DFT results

HfSeH2 (space group R-3m, rhombohedral); rVV10; ΔEf: -0.71 eV/atom
CsBrF6 (space group R-3m); hybrid DFT (HSE06); ΔEf: -1.45 eV/atom
CaIrAl3 (space group I4mm, tetragonal); rev-vdW-DF2 (remark: doubtful: it includes the strain energy of another functional's geometry); ΔEf: -0.53 eV/atom
Ti4InC2S (space group P-6m2); DFT (LDA) (remark: doubtful: it includes the strain energy of another functional's geometry); ΔEf: -1.11 eV/atom
Cs2CdGeCl6 (space group Fm-3m, cubic); DFT-PBEsol; ΔEf: -1.46 eV/atom
Cs2MgI4 (space group I4/mmm, tetragonal); DFT (r2SCAN); ΔEf: -1.69 eV/atom
Cs2KRuH6 (space group Fm-3m, cubic); MACE-MPA-0 (machine-learned potential); ΔEf: -0.20 eV/atom
K2ZrWO6 (space group Fm-3m, cubic); DFT-PBEsol; ΔEf: -2.63 eV/atom
RuIr2Ag (space group P3m1, trigonal); DFT-PBEsol; ΔEf: 0.23 eV/atom
MoRhAl (space group I4mm, tetragonal); RPA@r2SCAN (remark: doubtful: it includes the strain energy of another functional's geometry); ΔEf: -0.48 eV/atom
Bi2SbAsSe2Te4 (space group Pm); HSE06+D3(BJ); ΔEf: -0.21 eV/atom
SrRhAl4Si2 (space group P4/mmm, tetragonal); mBEEF; ΔEf: -0.58 eV/atom
Mg2Zn4Se5Te (space group P3, trigonal); DFT (r2SCAN); ΔEf: -0.99 eV/atom
SrCaZn4Bi4 (space group C2/m, monoclinic); DFT-PBEsol; ΔEf: -0.28 eV/atom
SrCo2In2 (space group I4/mmm, tetragonal); DFT-PBEsol; ΔEf: 0.10 eV/atom
Ta2AsPO10 (space group P-4m2, tetragonal); DFT-PBEsol; ΔEf: -2.33 eV/atom
Zr2Ga (space group I4/mmm, tetragonal); DFT (r2SCAN); ΔEf: -0.39 eV/atom; vs expt.: Zr2Ga (I4/mcm): formation enthalpy = -160 kJ/mol (give or take 0.022, by direct synthesis calorimetry)
Hf6Mn3NiIr2 (space group Immm, orthorhombic); DFT (LDA) (remark: doubtful: it includes the strain energy of another functional's geometry); ΔEf: -0.51 eV/atom
In5AlSb6 (space group P-4m2); DFT (r2SCAN); ΔEf: -0.24 eV/atom
Sc6Sn2C (space group Fm-3m, cubic); DFT (r2SCAN); ΔEf: -0.72 eV/atom
Ge3P4 (space group P-43m, cubic); DFT-PBEsol; ΔEf: 0.02 eV/atom
Ba8Sb3As (space group Amm2, orthorhombic); DFT-PBEsol; ΔEf: -0.89 eV/atom
Pt2PdAl (space group P4/mbm, tetragonal); mBEEF; ΔEf: -0.78 eV/atom
NbW4Mo (space group C2/m, monoclinic); MACE-MPA-0 (machine-learned potential); ΔEf: -0.05 eV/atom